First-principles data

orthorhombic sodium tetrafluoroborate, biaxially strained by +1% in the (100) plane | PBEsol | lattice parameter a: 6.814 Å | b lattice parameter: 6.233 Å | lattice parameter c: 6.918 Å | density ρ: 2.482 g/cm3 | ⟨d_NN⟩: 1.561 Å | shortest F–X distance (X in the first shell): 1.405 Å; vs expt.: NaBF4 (Cmcm): a = 6.842, b = 6.272, c = 6.795 Å (293 K, synchrotron powder XRD, on the paper's own axes); unstrained NaBF4 (Cmcm): density 2.47 g/cm³ (293.15 K)
Zr2CN [R-3m], -0.75% biaxial strain in the (0001) plane | PET-OMAD-S (machine-learned potential) | atomic volume: 12 Å³/atom
MgAg2 [Cmcm], at 12 GPa | PW91 | computed energy gap: 0.0 eV
ZrMo₂O₈ (zirconium molybdate) [#164] | PBE+D3(BJ) | lowest optical phonon frequency at Γ (imaginary shown as negative): 34.13 cm^-1 | ε_∞ (isotropic average): 4.017 | directionally averaged long-wavelength refractive index: 2.004 | n_e − n_o: -0.183
GaAl₂N₃ [#186] | rSCAN | computed energy gap: 3.8 eV; vs expt.: GaAl2N3 (alloy, P63mc): band gap 4.87 eV (film, optical transmittance and reflectance)
ZrSe₂ (zirconium diselenide) [#164] | PBE+D3(BJ) | lowest optical phonon frequency at Γ (imaginary shown as negative): 103.3 cm^-1
gamma-GaSe [R3m], +3% biaxial strain in the (0001) plane, other dimensions held | HSEsol | computed direct gap E_g,dir: 0.915 eV; vs expt.: unstrained GaSe (R3m): band gap 2.0 eV
Sr₂TiSnO₆ [#87] | PBE0 | computed energy gap: 5.2 eV
MgZn3O4 [Pmm2], +0.8% uniaxial strain along [100] | PBE | E_strained − E_unstrained: 0.260 meV/atom | uniaxial tensile stress (negative in compression): 0.925 GPa
TiN (titanium nitride) [#225], keeping the ZrN lattice | MACE-MPA-0 (machine-learned potential) | G_VRH: 62.14 GPa | Hill-averaged Young's modulus: 152.4 GPa | second-order elastic constant C11: 125.5 GPa | second-order elastic constant C12: 76.37 GPa | second-order elastic constant C44: 113.4 GPa; vs expt.: unstrained TiN (cubic, Fm-3m): shear modulus 192 GPa; unstrained TiN (rock-salt, Fm-3m): Young's modulus 466 GPa
A15 Ti₃Sb | LAK | DOS within ~0.2 eV of E_F: 1.557 states/eV per atom
ordered Ga₀.₈Al₀.₂As₀.₂Sb₀.₈ [#8] | PET-MAD-S 1.6 (machine-learned potential) (remark: without LO-TO splitting) | top zone-centre optical mode: 323 cm^-1
CaMg₂Sb₂ [#164], uniaxially strained by -1.2% along [1-100] | PBE+D3 | conduction-band effective mass: 0.27 m₀
In3PAs2 [C2], C2 order with 50% unlike pairs | r2SCAN | atomic volume: 28 Å³/atom
rutile SnO2 [P42/mnm], -1% uniaxial strain along [001] | PET-OMat-S (machine-learned potential) (remark: without LO-TO splitting) | top zone-centre optical mode: 708 cm^-1; vs expt.: unstrained SnO2 (rutile, P42/mnm): highest zone-centre phonon 779.5 cm⁻¹ (powder, 80 K, Raman spectroscopy)
ZnSc₂O₄ spinel, biaxially strained by +1% in the (001) plane | PBEsol | E_strained − E_unstrained: 1.719 meV/atom | average in-plane stress (tensile positive): 2.349 GPa
LiCu7O4 [P2/m] | PBEsol | atomic volume: 13 Å³/atom
Na3As [P63/mmc] | CHGNet 0.3.0 (machine-learned potential) | second-order elastic constant C44: 4.34 GPa | Poisson's ratio (Hill): 0.359 | speed of sound (longitudinal, polycrystalline): 3.292 km s⁻¹ | isotropic aggregate V_S: 1.544 km s⁻¹ | θ_D^el: 175.5 K
ordered KO₃Br₀.₅Cl₀.₅ [#160] | PBEsol | lattice parameter a: 5.837 Å | lattice parameter c: 17.05 Å | density ρ: 2.868 g/cm3 | ⟨d_NN⟩: 1.840 Å | shortest Cl–X distance (X in the first shell): 1.507 Å | distance from Cl to its farthest first-shell neighbor: 1.507 Å
PbSi₃C₂Ge₂ [#6] | PET-OMat-S (machine-learned potential) | G_VRH: 36.20 GPa | Hill-averaged Young's modulus: 91.87 GPa
TaNbO₅ [#6], biaxially strained by +1% in the (010) plane | PBE | E_strained − E_unstrained: 3.880 meV/atom | average in-plane stress (tensile positive): 4.493 GPa
rutile-type silica | PBE | atomic volume: 8 Å³/atom; vs expt.: volume 7.75 Å³/atom (diffraction)
InGaSe2 [P63mc] | PBE+D3 | formation energy from the elements: -0.5 eV per atom
ordered Ge₀.₅Si₂.₅N₄ [#82] | PBE0@PBE | computed energy gap: 5.8 eV
ordered W₀.₈₇₅Mo₀.₁₂₅ [#12], biaxially strained by +1.2% in the (001) plane | PBEsol | atomic volume: 16 Å³/atom
In₂Te₅ (diindium pentatelluride) [#87], uniaxially strained by +0.75% along [001] | PBEsol | lattice parameter a: 7.975 Å | lattice parameter c: 7.347 Å | density ρ: 6.167 g/cm3 | ⟨d_NN⟩: 2.859 Å | shortest In–X distance (X in the first shell): 2.832 Å | distance from In to its farthest first-shell neighbor: 2.832 Å
YMn₃Nb₃Ge₆ [#183] | PBEsol | formation energy from the elements: -0.4 eV per atom
LiAgGa₂ [#225] | vdW-DF2 (remark: without LO-TO splitting) | top zone-centre optical mode: 164 cm^-1
α-NaFeO2-type lithium indium diselenide [#166] | PBE | density ρ: 5.246 g/cm3 | ⟨d_NN⟩: 2.799 Å | lattice parameter a: 3.957 Å | lattice parameter c: 19.59 Å | shortest In–X distance (X any atom): 2.790 Å; vs expt.: LiInSe2 (orthorhombic, Pna21): density 4.47 g/cm³
MgHg₂SnO₅ [#156] | r2SCAN+D3(BJ) | density ρ: 8.480 g/cm3 | ⟨d_NN⟩: 2.172 Å | lattice parameter a: 3.240 Å | lattice parameter c: 13.45 Å | ⟨d⟩ from the Mg site to its 6 NNs: 2.172 Å
byströmite (magnesium antimonate), biaxially strained by -1.5% in the (001) plane | PBE (remark: doubtful) | static dielectric constant: 11
MnFeCo₂Ni₄ [#25] | MEAM (force field) | atomic volume: 11 Å³/atom